Tl3Pb2USe6 (space group C2/m) by r2SCAN+rVV10 → atomic volume 30.0 Å³ per atom
GdCrVO6 (space group Cc) by r2SCAN+U → atomic volume 11.7 Å³ per atom
Pd2Pt3In2 (space group C2/m) by DFT-r2SCAN → atomic volume 16.4 Å³ per atom
SrCaAs2O7 (space group P-1) by DFT-r2SCAN → atomic volume 14.0 Å³ per atom
NbFe6Ge6 (space group P6/mmm) by DFT-r2SCAN → atomic volume 13.6 Å³ per atom; vs experiment: volume = 13.40 Å³/atom (diffraction)
MgIn4SnS8 (space group R3m) by DFT-r2SCAN → atomic volume 23.7 Å³ per atom
Sc2RuPdGa4 (space group Amm2) by DFT-r2SCAN → atomic volume 16.7 Å³ per atom
La4Pt2Au (space group I41/amd) by DFT-r2SCAN → atomic volume 30.8 Å³ per atom
Rb2Ge2Se5 (space group C2/c) by r2SCAN+rVV10 → atomic volume 32.1 Å³ per atom
RhF4 (space group P21/c) by r2SCAN+rVV10 → atomic volume 12.0 Å³ per atom
δ-CsPbI3 by r2SCAN+rVV10 → atomic volume 44.4 Å³ per atom; vs experiment: volume = 44.51 Å³/atom (295 K, diffraction)
BaCa2WN4 (space group Pbca) by DFT-r2SCAN → atomic volume 17.5 Å³ per atom
Y4Al4O11 (space group Pm) by DFT-r2SCAN → atomic volume 10.7 Å³ per atom
C4H3KN2O2S (space group P2/c) by r2SCAN+rVV10 → atomic volume 11.6 Å³ per atom; vs experiment: volume = 12.06 Å³/atom (296 K, diffraction)
Ca2PtZn2 (space group C2/m) by DFT-r2SCAN → atomic volume 22.5 Å³ per atom
Li2Cu3(SeO3)2(SeO4)2 (space group C2/c) by DFT-r2SCAN → atomic volume 12.8 Å³ per atom